DFT results

Q: What does PET-MAD-S 1.6 (machine-learned potential) give for hexagonal copper indium gallium oxide (Cu2InGaO4) in P-6m2?
A: The cell volume per atom is 12.3 Å^3/atom.

Task: estimate the HSE06 result for hexagonal lanthanum silver antimonide (LaAgSb) in P-6m2.
Answer: cell volume per atom 27.2 Å^3/atom

Task: estimate the PBEsol result for monoclinic cesium lanthanum bismuth selenide (Cs2LaBiSe4) in P2/m.
Answer: cell volume per atom 34.0 Å^3/atom

Task: estimate the LDA result for cubic Pd2GeSi in Fm-3m.
Answer: cell volume per atom 14.2 Å^3/atom

Task: estimate the EAM (force field) result for cubic Pt in Fm-3m.
Answer: cell volume per atom 15.1 Å^3/atom
Measurements on Pt (Fm-3m) find a volume of 15.09 Å³/atom (diffraction).

Q: What does MS-PBEl give for rhombohedral Ga in R-3m?
A: The cell volume per atom is 22.1 Å^3/atom.
Experiment gives Ga (Cmcm) a volume of 18.68 Å³/atom (257 K, diffraction).

Task: estimate the PET-OMAD-S (machine-learned potential) result for HfSnO4 in P21/c.
Answer: cell volume per atom 12.3 Å^3/atom

Task: estimate the r2SCAN result for orthorhombic Sc4AsP2Te in Cmmm.
Answer: cell volume per atom 20.8 Å^3/atom

Task: estimate the GAM result for trigonal Ti-V-Rh compound TiV2Rh9 in P-3m1.
Answer: cell volume per atom 14.1 Å^3/atom

Task: estimate the EAM (force field) result for monoclinic Pt-Au compound PtAu3 in C2/m.
Answer: cell volume per atom 16.4 Å^3/atom

Task: estimate the PET-MAD-S 1.6+D3(BJ) (machine-learned potential) result for trigonal Ga6PAs5 in P3m1.
Answer: cell volume per atom 22.0 Å^3/atom

Task: estimate the PBEsol result for rhombohedral Al2In3N2P3 in R3m ([1-100] axis strained uniaxially by +1.2%).
Answer: cell volume per atom 19.2 Å^3/atom